DFT results

Within PET-MAD-S 1.6 (machine-learned potential), Mg3Se2Te (P3m1) is found to have a volume of 28.7 Å³/atom.

Al4PAs2Sb (Pm) was studied in PET-MAD-S 1.6 (machine-learned potential), where its volume equals 23.8 Å³/atom.

alpha-F2Pb was studied in PET-MAD-S 1.6 (machine-learned potential), where its volume equals 16.1 Å³/atom. In the lab, it shows a volume of 16.01 Å³/atom (diffraction).

BiSSb3Se2Te3 (Cm) was studied in revPBE+D3(BJ), where its volume equals 28.3 Å³/atom.

Within PET-OMat-S (machine-learned potential), Ba3Mn2N6Sr3 (P-6) (+3% biaxial strain parallel to (0001)) is found to have a volume of 22.9 Å³/atom.

Within RPBE, CSi (P63/mmc) is found to have a volume of 8.6 Å³/atom. Experiment gives CSi (51-layer polytype, R3m) a volume of 10.34 Å³/atom (diffraction).

AsB2N (C2/m) was studied in rev-vdW-DF2 (remark: doubtful: the cells may differ in a second way, such as a distortion that only some of them made, so their differences needn't come from the stated change), where its volume equals 10.9 Å³/atom.

Within MEAM (force field), L12 Fe3Pt is found to have a volume of 12.6 Å³/atom. Measurements on it find a volume of 12.97 Å³/atom (diffraction).

CGe4HfSi4 (R3m) was studied in MACE-MPA-0 (machine-learned potential), where its volume equals 19.2 Å³/atom.

Within rev-vdW-DF2, AuBiH4 (Cmmm) (at 3 GPa) is found to have a volume of 12.3 Å³/atom.

Within PBE+U, As2BaO8V2 (R-3) is found to have a volume of 14.1 Å³/atom.

Within DFT-LDA, As2Ge2Te5 (P-3m1) is found to have a volume of 25.8 Å³/atom.

Sc2YAlO6 (R3) was studied in DFT (PBE), where its volume equals 11.5 Å³/atom.

Within DFT (PBEsol), Cs2I6InLi (P4/mmm) (at 0.5 gigapascals) is found to have a volume of 39.7 Å³/atom.

Within DFT (PBEsol), AlB2-type B2Zr is found to have a volume of 10.1 Å³/atom. Experiment gives B2Zr (P6/mmm) a volume of 10.18 Å³/atom (diffraction).

Within CHGNet 0.3.0 (machine-learned potential), AlGaIn2Se6 (R3) is found to have a volume of 24.1 Å³/atom.

Fe2Ni3Pt3 (P4mm) was studied in MACE-MPA-0 (machine-learned potential), where its volume equals 13.2 Å³/atom.

Within WC, AsGaInSb (R3m) is found to have a volume of 29.2 Å³/atom.

Within optB88-vdW, CoOPtSe (R3m) (+0.75% uniaxial strain parallel to [1-100]) is found to have a volume of 14.3 Å³/atom.

Al2GeO7Si (Cm) was studied in rigid-ion Morse (force field), where its volume equals 10.3 Å³/atom.

Within DFT (PBE), ordered CdSe0.5Te0.5 (R3m) is found to have a volume of 33.1 Å³/atom.

Within DFT (PBE), O2Sn (P6222) is found to have a volume of 23.3 Å³/atom. In the lab, O2Sn (P42/mnm) shows a volume of 11.91 Å³/atom (diffraction).

Within DFT (PBE), FeGe4Pr (Pmma) is found to have a volume of 18.8 Å³/atom.

Within r2SCAN meta-GGA, PbZnSe2 (R-3m) (at 1 GPa) is found to have a volume of 23.4 Å³/atom.

Within SevenNet-l3i5 (machine-learned potential), Ga3Al3P4As2 (Pmm2) (+2% uniaxial strain along [010]) is found to have a volume of 21.8 Å³/atom.

O4SiTi (I41md) was studied in SevenNet-0+D3(BJ) (machine-learned potential), where its volume equals 9.1 Å³/atom.

N3NbTiV (Imm2) (+1.5% biaxial strain parallel to (100)) was studied in MACE-MPA-0 (machine-learned potential), where its volume equals 9.9 Å³/atom.

Within MACE-MPA-0 (machine-learned potential), V3Mn3Sn2 (Pm) (+2% uniaxial strain along [010]) is found to have a volume of 15.1 Å³/atom.

Cu2O4Zn (I41/amd) (-0.5% biaxial strain parallel to (100)) was studied in DFT (PBEsol), where its volume equals 10.8 Å³/atom.

Within DFT (PBEsol), Hf3Ti5N8 (P2/m) (+2% biaxial strain in the (001) plane) is found to have a volume of 10.4 Å³/atom.

ordered GaP0.5Sb0.5 (R3m) was studied in DFT (PBEsol), where its volume equals 24.6 Å³/atom.

Within DFT (PBE), ordered Ta0.5Nb0.5Ru (P4/mmm) (-2.4% biaxial strain parallel to (001)) is found to have a volume of 15.8 Å³/atom.